Computed values

## Ag2PbBr4 in C2/m, (010) surface, 11.2 Å film
GGA-PBEsol results
specific surface energy: 0.2 J/m^2

## P1 S1 U1 in P4/nmm, No. 129, (100) facet, 5.6 Å thick film
HISS results
calculated bandgap: 0.0 eV
experiment: bulk P1 S1 U1 (P4/nmm): band gap 0 eV (a metal, no gap)

## Al6 Ir1 Si2 in P31m, No. 157
WC results
remark: doubtful
N(E) within ~0.4 eV of EF: 0.271 states/eV per atom

## Nb1 Rh5 Sc1 Zr5 in P1, No. 1, two dopants in close proximity
HSEsol results
N(E) within ~0.4 eV of EF: 0.493 states/eV per atom